{"formula": "hexagonal GaS", "case": "P = 1 GPa", "xc": "r2SCAN+D3(BJ)", "calculated band gap [eV]": 1.8, "expt.": "GaS (P63/mmc) at ambient pressure: band gap = 2.5 eV"}
{"formula": "C12H4Cl4S4", "sg": "P21/c", "case": "P = 1 GPa", "xc": "r2SCAN+D3(BJ)-ATM", "volume [Å³/atom]": 14, "expt.": "C12H4Cl4S4 (P21/c) at ambient pressure: volume = 14.94 Å³/atom (123 K, diffraction)"}
{"formula": "ULi4Na2O6", "sg": "P-3m1", "xc": "r²SCAN", "remark": "doubtful", "mean electron mass [m_e]": 6.14}
{"formula": "SrPd2AsP3", "sg": "Imm2", "case": "+0.8% biaxial strain in the (010) plane", "xc": "r²SCAN", "lattice constant a [Å]": 5.732, "lattice constant b [Å]": 6.972, "lattice constant c [Å]": 7.179, "density [g/cm³]": 5.421, "mean distance to the nearest neighbour [Å]": 2.416, "shortest distance from As to its first shell of neighbours [Å]": 2.296}